First-principles data

With HSE06 hybrid DFT, we obtain for a MgNi2Si2(100) slab (I4/mmm) (t_film = 5.7 Å) a calculated band-gap energy of 0.00 eV.
With HSE06 hybrid DFT, we obtain for an Au2S4SnSr(100) slab (I222) (t_film = 12.9 Å) an E_vac − E_VBM of 6.22 eV.
With SG4, we obtain for the (100) surface of UBC (Cmcm) (9.0 Å film) (remark: doubtful: it includes the strain energy of another functional's geometry) an E_surf of 3.04 J m-2.
With HISS, we obtain for Ca2HfO6Pb (P21/c) a calculated minimum direct band gap of 5.148 eV and a mh* (harmonic average over directions) of 0.899 m_e.
Calculations on a CdS(11-20) slab (R3m) (t_film = 8.2 Å) with DFT (PBEsol) yield an electron affinity of 4.30 eV. When CdS (P63mc) is measured, the electron affinity is 4.8 eV (single crystal, photoemission).
Calculations on a GaIn2P2Sb(010) slab (Cm) (t_film = 8.4 Å) with HSE06 hybrid DFT yield a mean distance to the closest neighbouring atom of 2.467 Å, a vertical distance between the film's topmost and bottommost nuclei of 7.280 Å and a minimum nearest-neighbour distance of 2.322 Å.
Calculations on a NiPtRu2(11-20) slab (R3m) (t_film = 4.0 Å) with SOGGA yield a density of states N(E) averaged over approximately EF ± 0.2 eV of 1.614 states/eV per atom.
With r2SCAN meta-GGA, we obtain for an Ir(Pt) center in Fe5MnPdPt (Amm2) (1 out of 4) a substitutional energy of 0.20 eV.
With DFT (PBEsol), we obtain for a v(Co)^{0} center in CoMg4 (I4/m) (60 atoms/cell) a density of states N(E) averaged over approximately EF ± 0.4 eV of 0.568 states/eV per atom, a near-EF spin polarization of -3.49 %, a net spin magnetic moment per cell of 0.712 Bohr magnetons and a highest spin magnetic moment among all atomic sites of 0.311 Bohr magnetons.
With r2SCAN meta-GGA, we obtain for ClLaO2Pb (P21/m) a CBM effective mass of 0.71 m_e.
With DFT (PBEsol), we obtain for an Ir(Si) center in chalcopyrite As2SiZn (I-42d) (1 out of 8) (remark: doubtful: the moment doesn't fit the electron count, so bands are partly filled on this k-mesh) a net spin magnetic moment per cell of 0.774 Bohr magnetons and a highest spin magnetic moment among all atomic sites of 0.214 Bohr magnetons.
With EAM (force field), we obtain for Co3NiPd3 (R3m) an isotropic shear modulus μ (Hill approximation) of 57.03 GPa, an E_Hill of 154.3 GPa, a C11 of 271.6 GPa, a C12 of 136.8 GPa, a C13 of 118.0 GPa and a C33 of 280.0 GPa.
Calculations on a neutral Sc vacancy in Sc2Ga2GeO8 (C2/m) (26-atom cell, from the pure elements) with r2SCAN+rVV10 yield an E_form of 13.26 eV.
Calculations on TiNbSi4 (C2/m) with r2SCAN meta-GGA yield a density of states N(E) averaged over approximately EF ± 0.4 eV of 0.385 states/eV per atom.
With r2SCAN meta-GGA, we obtain for the (010) surface of TiWNi2Si2 (P21/m) (7.2 Å film) a mean distance to the closest neighbouring atom of 2.338 Å, a vertical distance between the film's topmost and bottommost nuclei of 5.801 Å and a minimum nearest-neighbour distance of 2.198 Å.
Calculations on C3Nb2Ta2 (R-3m) with DFT (PBEsol) (remark: without LO-TO splitting) yield a maximum zone-center phonon frequency (no LO-TO splitting) of 680 cm⁻¹.
Calculations on a Bi(Zn) center in N6Zn (C2) (1 out of 6) with r2SCAN meta-GGA yield a substitutional energy of 2.58 eV.
Calculations on a (110) slab of BiTaTi2 (about 12 Å thick, with phosphorus in place of the outermost bismuth) with HSE06 hybrid DFT yield a density of states N(E) averaged over approximately EF ± 0.2 eV of 0.571 states/eV per atom.
Calculations on Cu8Pd (I4/mmm) with r2SCAN meta-GGA yield a density of states N(E) averaged over approximately EF ± 0.4 eV of 0.281 states/eV per atom.
Calculations on a Bi(As) center (8-fold site) in As2W (C2/m) (1 out of 24) with vdW-DF-cx (remark: doubtful: it includes the strain energy of another functional's geometry) yield a substitutional energy of 1.54 eV.
Calculations on BaCuBi (I41md) with MACE-MPA-0 (machine-learned potential) yield a C44 of 20.55 GPa, a Poisson's ratio (Voigt–Reuss–Hill average) of 0.250, an isotropic aggregate VP of 2.896 km s⁻¹, an aggregate shear-wave velocity VS of 1.673 km s⁻¹ and an elastic Debye temperature θD of 175.0 K.
Calculations on Ti3Ru2Sn3 (P-62m) with TM yield a density of states N(E) averaged over approximately EF ± 0.2 eV of 0.455 states/eV per atom.
Calculations on a marcasite-type As2Ni(100) slab (t_film = 7.1 Å) with r2SCAN meta-GGA yield an E_surf of 1.36 J m-2.
With r2SCAN+SOC, we obtain for a v(Ag)^{0} center in Ag2AuCa4 (R-3m) (supercell size: 28 atoms, reference: pure elements) (remark: doubtful: it includes the strain energy of another functional's geometry) an E_form of 0.72 eV.
Calculations on As9Cs2Mg12Rb (Cmmm) with HSE06 hybrid DFT yield an average distance from Rb to its 20 nearest neighbors of 4.196 Å.
With PET-OMAD-S (machine-learned potential), we obtain for a CuGaHfPd(110) slab (F-43m) (t_film = 6.6 Å) an E_surf of 1.59 J m-2.
Calculations on a Nb2Rh(100) slab (I4/mcm) (t_film = 6.2 Å) with r2SCAN+SOC yield a workfunction of 3.75 eV.
With r2SCAN meta-GGA, we obtain for an Ag2GeMgS4(100) slab (I-4) (t_film = 14.1 Å) an electron affinity of 4.72 eV.
Calculations on the (110) surface of Ag2O3 (Fdd2) (16.2 Å film) with HSE06 hybrid DFT yield an E_vac − E_VBM of 7.03 eV.
Calculations on a (11-20) slab of Ni2PdPt (about 8 Å thick, with zinc in place of the outermost palladium) with r2SCAN meta-GGA yield a workfunction of 4.49 eV.
Calculations on a Cl6NbRb2(111) slab (Fm-3m) (t_film = 11.5 Å) with DFT (PBEsol) yield a workfunction of 3.94 eV.
Calculations on a FeZr3(100) slab (Cmcm) (t_film = 8.1 Å) with HSEsol yield a highest spin magnetic moment among all atomic sites of 2.817 Bohr magnetons.